Simulation summary

At the revPBE level, Cd4SSeTe2 in P3m1 (ε_[0001] = +2%, uniaxial) shows a computed band gap of 0.19 eV.
According to DFT (PBE), hexagonal gadolinium(III) oxide in P-3m1 has a computed band gap of 3.03 eV. Experiment gives Gd2O3 (cubic, Ia-3) a band gap of 5.4 eV.
According to PBE+D3(BJ)-ATM, NaLiSe2 in P3m1 (on the lattice of NaLiS2) has a computed band gap of 0.30 eV.
At the GW (G0W0@PBE) level, h-boron nitride shows a computed band gap of 5.11 eV. As measured, BN (P63/mmc) has a band gap of 6.4 eV (hexagonal, approximate).
According to rev-vdW-DF2, intermetallic AgZr2 in I4/mmm has a computed band gap of 0.00 eV.
According to HSE06 hybrid DFT, α-germanium monosulfide has a computed band gap of 1.96 eV. Experiment gives it a band gap of 1.65 eV (orthorhombic, direct).
At the HSE06@PBE level, fluorite-type lead difluoride (+2.4% biaxial (001) strain at constant perpendicular cell length) shows a computed band gap of 5.71 eV. Experiment gives unstrained PbF2 (cubic, Fm-3m) a band gap of 5.0 eV.
According to DFT (PBEsol), ScTaO4 in Cmc21 has a computed band gap of 3.33 eV.
At the HSE06@PBE level, Cd2ZnS2Se in P3m1 shows a computed band gap of 1.92 eV.
At the r2SCAN meta-GGA level, double perovskite Ba2NiMoO6 in Fm-3m (remark: not the ground state) shows a computed band gap of 2.11 eV.
At the GLLB-SC level, chalcopyrite lithium aluminum telluride shows a computed band gap of 3.95 eV.
At the DFT-LDA level, gamma-germanium monotelluride (remark: doubtful: the gap is so narrow that the bands may be crossed or inverted) shows a computed band gap of 0.12 eV. Measurements on GeTe (amorphous) find an optical gap of 0.7 eV (amorphous).
At the HSEsol level, CuAu-ordered AlGaAs2 in P-4m2 shows a computed band gap of 1.62 eV.
At the HSE06@PBE level, GeBi4Te7 in P-3m1 (remark: doubtful: the step to a band edge, which was taken from another method's bands, may not hold here) shows a computed band gap of 0.66 eV. When GeBi4Te7 (P-3m1) is measured, the band gap is 0.21 eV (powder, temperature dependence of resistivity in the intrinsic region).
At the HSE06 hybrid DFT level, an isolated sheet of H2MnO2 (in-plane εxx = εyy = +1%) shows a computed band gap of 1.90 eV.
According to DFT-LDA, CoPdSi4 (cobalt palladium silicide) in R-3m (ε_[0001] = -3%, uniaxial) has a computed band gap of 0.00 eV.
According to DFT (PBEsol), In3GaO6 (indium gallium oxide) in R3 ((0001) plane strained biaxially by +2%) has a computed band gap of 0.83 eV.
According to DFT (PBEsol), Ni2AsSb in P-6m2 (at 2 GPa) has a computed band gap of 0.00 eV.
At the HSE06 hybrid DFT level, KScHf2O6 (potassium scandium hafnium oxide) in Amm2 shows a computed band gap of 5.14 eV.
At the DFT (PBE) level, RbBe2BO3F2 in R32 (keeping the CsBe2BO3F2 lattice) shows a computed band gap of 5.72 eV. As measured, unstrained RbBe2BO3F2 (R32) has an optical gap of 8.18 eV (UV absorption edge).
According to HSE06 hybrid DFT, Bi2Sb4Te9 in P-3m1 (-4.5% biaxial (0001) strain at constant perpendicular cell length) has a computed band gap of 0.00 eV.
At the HSEsol level, delafossite AgInO2 in R-3m shows a computed band gap of 1.41 eV. Experiment gives it a band gap of 2.1 eV (3-layer polytype, powder, diffuse reflectance).
At the r2SCAN meta-GGA level, Co4InGe (cobalt indium germanide) in P-6m2 shows a computed band gap of 0.00 eV.
According to rev-vdW-DF2, 2H-copper gallium oxide has a computed band gap of 0.65 eV. In experiments on CuGaO2 (phase not stated), the optical gap is 3.6 eV (direct absorption edge, at F and L points).
According to HSE06 hybrid DFT, MnZnS2 (manganese zinc sulfide) in Cm ((001) plane strained biaxially by -0.5%) has a computed band gap of 3.02 eV.
At the r2SCAN meta-GGA level, intermetallic V3Pb in P63/mmc (+1% biaxial (0001) strain at constant perpendicular cell length) shows a computed band gap of 0.00 eV. Measurements on unstrained V3Pb (A15, Pm-3n) find a band gap of 0 eV (a metal, no gap).
According to HSEsol, Ag2In2GeS6 in Cc has a computed band gap of 1.85 eV. In experiments on it, the optical gap is 2.0 eV (single crystal, 200 K).
According to DFT (PBEsol), Cd5STe4 in R3m has a computed band gap of 0.32 eV.
At the HSE06@PBE level, InGaAlP3 (indium gallium aluminum phosphide) in P3m1 ((10-10) plane strained biaxially by +2%) shows a computed band gap of 1.75 eV.
According to PBE0, HgMgSeTe in R3m has a computed band gap of 1.53 eV.
According to PW91, Zr2TaCo2Si3 (zirconium tantalum cobalt silicide) in Cmc21 ((001) plane strained biaxially by +1.6%) has a computed band gap of 0.00 eV.
At the HSEsol level, zincblende hafnium monocarbide shows a computed band gap of 0.88 eV.